DFT results

According to PET-OMat-S (machine-learned potential), cubic CuNb$_3$ (space group Pm-3n) (in the unit cell of Nb$_3$Au) has a v$_L$ (polycrystal) of 4.934 km s⁻¹, a transverse elastic wave velocity in the polycrystal of 2.480 km s⁻¹ and an elastic-constant Debye temperature T$_D$ of 315.9 K.

At the rVV10 level, tetragonal carbon diselenide (space group P4$_2$/mnm) (remark: doubtful) shows a directional harmonic mean hole mass ⟨1/m$_h$*⟩⁻¹ of 0.960 m_0.

According to PBEsol, Co3CuAl4 (space group P4/mmm) (-1.2% uniaxial strain along [100]) has an atomic volume of 11.6 Å³ per atom.

When unstrained Ir2Sc (C15, Fd-3m) is measured, the band gap is 0 eV (a metal, no gap). At the PBEsol+D3(BJ) level, C15 Ir$_2$Sc (space group Fd-3m) (in the unit cell of UIr$_2$) shows a calculated band gap of 0.00 eV.

At the HSE06 level, rhombohedral CuGaOS (space group R3m) shows a calculated band gap of 1.24 eV.

Experiment gives unstrained Sr2NiWO6 (I4/m) a band gap of 3.3 eV (powder, UV-vis diffuse reflectance). At the HSEsol level, double perovskite strontium nickel tungstate (space group I4/m) (-2% uniaxial deformation along [001]) shows a calculated band gap of 3.68 eV.

At the LDA level, hexagonal bismuth selenobromide (space group P6$_3$mc) shows a ΔH$_f$ of -0.67 eV atom⁻¹.

At the HSE06 level, Na2ScBiSe2S2 (space group P2/m) (+1% biaxial strain in the (001) plane) shows a calculated lowest direct bandgap of 2.680 eV, a median energy of optical excitations of 5.230 eV, a strain energy E$_s$ of 1.380 meV/atom and a mean in-plane normal stress in the tension-positive convention of 1.080 GPa.